Calculated properties

Calculations on the SrMg4(001) surface (I4/m) (10.6 Å film) with DFT (r2SCAN) yield a DOS within ~0.2 eV of EF of 0.655 states/eV per atom.
Calculations on the (010) surface of LaYPt2 (Amm2) (5.7 Å film) with DFT (r2SCAN) yield a surface formation energy of 1.31 J/m².
In experiments on SrZnO2 (Pnma), the band gap is 3.95 eV (nanostructure, optical absorption edge). With hybrid DFT (HSE06), we obtain for SrZnO2 (R-3m) a calculated band gap Eg of 3.80 eV.
Calculations on the (100) surface of SrAu2Zn2 (I4/mmm) (8.4 Å film) with OFR2 yield a work function Φ of 3.61 eV.
With r²SCAN-L, we obtain for Hf12IrPt3 (Fm-3) (remark: doubtful: it includes the strain energy of another functional's geometry) an enthalpy of mixing ΔH_mix from the Pm-3n end members Hf3Pt and Hf3Ir of 0.163 meV per atom.
Calculations on the Sc2PBi(11-20) surface (R3m) (5.6 Å film) with DFT (PBEsol) (remark: doubtful: this method may have relaxed the cell to another structure than the given one) yield a DOS within ~0.2 eV of EF of 0.835 states/eV per atom.
With AM05, we obtain for Ru5Co3Ge2Si6 (P4mm) a DOS within ~0.4 eV of EF of 0.450 states/eV per atom, a largest atomic spin magnetic moment of 0.000 μ_B and a spin polarization P close to the Fermi level of -9.46 %.
Calculations on a neutral Mn-on-Se antisite in CuMn2InSe4 (I-42m) (32-atom cell, from the pure elements) with optPBE-vdW (remark: doubtful: it includes the strain energy of another functional's geometry) yield a formation energy E_f of 2.82 eV.
With DFT (r2SCAN), we obtain for WC-type RuB a DOS within ~0.4 eV of EF of 0.282 states/eV per atom.
Calculations on a neutral Al-on-Y antisite in Y3IrPd2Al3 (P31m) (27-atom cell, from the pure elements) with optB86b-vdW (remark: doubtful: it includes the strain energy of another functional's geometry) yield a formation energy E_f of 1.12 eV.
With hybrid DFT (HSE06), we obtain for ordered Sn0.5Ge0.5Se0.5Te0.5 (P3m1) a calculated largest spacing between adjacent energy levels near the Fermi level of 0.550 eV and a calculated gap between the highest occupied and lowest unoccupied levels of 0.550 eV.
With DFT (r2SCAN), we obtain for Ti incorporated on the vanadium sublattice in MgVO3 (Cmcm) (1 in 6) a net spin magnetic moment per cell of 5 μ_B and a largest atomic spin magnetic moment of 0.790 μ_B.
Calculations on the (10-10) surface of Mg3Y3AgZn2 (P-62m) (19.4 Å film) with DFT (LDA) (remark: doubtful: it includes the strain energy of another functional's geometry) yield a surface formation energy of 1.57 J/m².
Calculations on a sheet of Hf3Ti2S5Se5 (Cm) (2 layers) with r²SCAN+D3(BJ) yield an average nearest-neighbor distance ⟨dNN⟩ of 2.511 Å, an out-of-plane distance between the outermost atoms of 9.369 Å and a mean interlayer distance of 6.020 Å.
Calculations on the neutral Ac self-interstitial in AcOBr (P4/nmm) (24-atom cell) with DFT (LDA) yield a calculated largest spacing between adjacent energy levels near the Fermi level of 3.432 eV and a calculated gap between the highest occupied and lowest unoccupied levels of 0.000 eV.
Calculations on Pd6MgIn (Cmmm) with DFT (LDA) (remark: doubtful: it includes the strain energy of another functional's geometry) yield an enthalpy of mixing ΔH_mix from the I4/mmm end members Pd3In and Pd3Mg of 4.391 meV per atom.